Calculated properties

Formula	Space group	Case	Theory	Result	experiment
YPtSb	F-43m	compare: elements	RPBE	band gap in RPBE 0.00 eV	band gap = 0.16 eV (high-temperature resistivity)
NaBaScBr6	#163	-	DFT-PBE	density 3.54 g/cm³; energy above competing phases 32 meV/atom; cohesive energy 3.56 eV/atom	-
Cs2ScRe(CN)6	#225	NM calculation	DFT-r2SCAN	density 3.48 g/cm³; cohesive energy 5.99 eV/atom	-
Co2V3O10	#12	-	DFT-r2SCAN	largest atomic moment 0.36 μB; magnetisation 0.09 T; size of the spin polarisation at Fermi level 100 %; lead of parallel spins over the best other order 17 meV per magnetic atom	-
Cs2Ag2CrS4	Ibam	-	r2SCAN+rVV10	net moment 0.0 μB/atom	-
Pb2ZnTeO6	#225	-	DFT-r2SCAN	computed least direct gap 2.07 eV	-
SrZrTeSe2	#62	-	r2SCAN+D3	volume 28 Å³/atom	-
NiFe3O5F	#4	-	r2SCAN+U	computed least direct gap 2.49 eV	-